Computed values

HfZrMo4N6 (space group P3m1), -0.8% biaxial strain in the (0001) plane by PBE => mean density of states in a window of roughly ±0.4 eV centred on EF 0.382 states/eV per atom, strain energy 2.596 meV atom⁻¹, mean biaxial stress (tension positive) -4.616 GPa
WVSe4 (space group P21/c), spins ferromagnetic by r²SCAN+rVV10 => mean density of states in a window of roughly ±0.4 eV centred on EF 0.470 states/eV per atom, electron spin polarization in an energy window around EF -4.14 %, maximum local spin moment 1.656 μB
MgHf2Zr (space group Pmm2) by PBE => mean density of states in a window of roughly ±0.4 eV centred on EF 1.019 states/eV per atom
TaMoSn2S8 (space group Pmm2) by LDA => mean density of states in a window of roughly ±0.4 eV centred on EF 0.415 states/eV per atom
WV3Se6Te2 (space group P3m1), on the lattice of WMo3Se6Te2 by rev-vdW-DF2 => mean density of states in a window of roughly ±0.4 eV centred on EF 0.456 states/eV per atom, electron spin polarization in an energy window around EF -20.00 %, maximum local spin moment 0.896 μB
TaTi2C2Si (space group P3m1), +4.5% shear strain between [1-100] and [11-20] by LDA (remark: doubtful: the average over energy may be far from the value at the Fermi level itself, and can even change the other way) => mean density of states in a window of roughly ±0.4 eV centred on EF 0.337 states/eV per atom
NiAuIn (space group P3m1) by PBEsol => mean density of states in a window of roughly ±0.4 eV centred on EF 0.490 states/eV per atom
ZrTa2C3 (space group C2/m), C2/m order with 50% unlike pairs by PBEsol => mean density of states in a window of roughly ±0.4 eV centred on EF 0.294 states/eV per atom
WMoTe4 (space group Pmn21) by PBE+D3(BJ) => mean density of states in a window of roughly ±0.4 eV centred on EF 0.327 states/eV per atom
Ni7Al2Ga2 (space group P-6m2), -2% biaxial strain in the (0001) plane by PBE => mean density of states in a window of roughly ±0.4 eV centred on EF 0.594 states/eV per atom, strain energy 12.05 meV atom⁻¹, mean biaxial stress (tension positive) -7.914 GPa
FePt2Ni9 (space group P4/mmm), +1% biaxial strain in the (110) plane by LDA (VWN) => mean density of states in a window of roughly ±0.4 eV centred on EF 1.321 states/eV per atom, electron spin polarization in an energy window around EF -47.61 %, maximum local spin moment 2.794 μB
TiV3O8 (space group Cmmm) by PBE => mean density of states in a window of roughly ±0.4 eV centred on EF 0.480 states/eV per atom, electron spin polarization in an energy window around EF 89.03 %, maximum local spin moment 1.020 μB
CoNiSi4 (space group I41/amd), +1.6% uniaxial strain along [110] by rSCAN => mean density of states in a window of roughly ±0.4 eV centred on EF 0.184 states/eV per atom
HfZrN2 (space group P4mm), +2% biaxial strain in the (001) plane by PBE (remark: doubtful) => mean density of states in a window of roughly ±0.4 eV centred on EF 0.314 states/eV per atom
Nb2MnCo3 (space group P63/mmc) by WC => mean density of states in a window of roughly ±0.4 eV centred on EF 1.298 states/eV per atom, electron spin polarization in an energy window around EF 4.94 %, maximum local spin moment 0.964 μB
SbB2N3 (space group P63/mmc) by LDA => mean density of states in a window of roughly ±0.4 eV centred on EF 0.413 states/eV per atom
WMo2N3 (space group P-6m2), +1% biaxial strain in the (11-20) plane by PBEsol => mean density of states in a window of roughly ±0.4 eV centred on EF 0.468 states/eV per atom, strain energy 4.711 meV atom⁻¹, mean biaxial stress (tension positive) 7.648 GPa
Al8C3Si3 (space group Cm), +3% biaxial strain in the (001) plane, other dimensions held by PBEsol => mean density of states in a window of roughly ±0.4 eV centred on EF 0.221 states/eV per atom, mean biaxial stress (tension positive) 5.682 GPa
SnTiNb2S8 (space group P3m1) by r²SCAN+D3(BJ)-ATM => mean density of states in a window of roughly ±0.4 eV centred on EF 0.349 states/eV per atom
TaCoAl2 (space group Fmmm), -0.8% uniaxial strain along [010] by PBEsol => mean density of states in a window of roughly ±0.4 eV centred on EF 0.934 states/eV per atom, maximum local spin moment 0.968 μB, strain energy 0.650 meV atom⁻¹, tension-positive uniaxial stress -1.893 GPa
VTaO4 (space group I41md), +1% biaxial strain in the (001) plane by PBEsol => mean density of states in a window of roughly ±0.4 eV centred on EF 0.352 states/eV per atom, electron spin polarization in an energy window around EF 91.51 %, maximum local spin moment 1.730 μB, strain energy 2.486 meV atom⁻¹, mean biaxial stress (tension positive) 3.977 GPa
AuCuSn2 (space group R3) by PBE => mean density of states in a window of roughly ±0.4 eV centred on EF 0.370 states/eV per atom
NbTiS4 (space group Pmn21) by r2SCAN => mean density of states in a window of roughly ±0.4 eV centred on EF 0.433 states/eV per atom
HfNbO4 (space group P21212), on the lattice of HfTiO4 by PBEsol => mean density of states in a window of roughly ±0.4 eV centred on EF 0.516 states/eV per atom
IrCoNi2Si8 (space group R3m), at 6 GPa by PBE => mean density of states in a window of roughly ±0.4 eV centred on EF 0.220 states/eV per atom
GeFe2O4 (space group Fd-3m) by optB86b-vdW => mean density of states in a window of roughly ±0.4 eV centred on EF 0.467 states/eV per atom, electron spin polarization in an energy window around EF -98.95 %, maximum local spin moment 3.555 μB [lab value: ordered moment 4.05 μB (for Fe, 1.8 K, neutron powder diffraction)]
SnSiGe2 (space group P31m), +3% biaxial strain in the (0001) plane, other dimensions held by PBEsol => mean density of states in a window of roughly ±0.4 eV centred on EF 0.109 states/eV per atom, strain energy 19.79 meV atom⁻¹, mean biaxial stress (tension positive) 4.138 GPa
HfTi3Si8 (space group Pmm2) by SCAN => mean density of states in a window of roughly ±0.4 eV centred on EF 0.246 states/eV per atom
TiNb2TaO8 (space group Pm), +3.6% biaxial strain in the (010) plane, other dimensions held by PBE => mean density of states in a window of roughly ±0.4 eV centred on EF 0.454 states/eV per atom, mean biaxial stress (tension positive) 10.50 GPa
W2Sn2S5Te3 (space group P3m1), -1% biaxial strain in the (0001) plane by r²SCAN+D3(BJ) => mean density of states in a window of roughly ±0.4 eV centred on EF 0.226 states/eV per atom, strain energy 2.560 meV atom⁻¹, mean biaxial stress (tension positive) -1.769 GPa
Mo5Ge3 (space group P63/mcm) by PBEsol => mean density of states in a window of roughly ±0.4 eV centred on EF 0.838 states/eV per atom
NbTiAl10 (space group P312) by PBEsol => mean density of states in a window of roughly ±0.4 eV centred on EF 0.613 states/eV per atom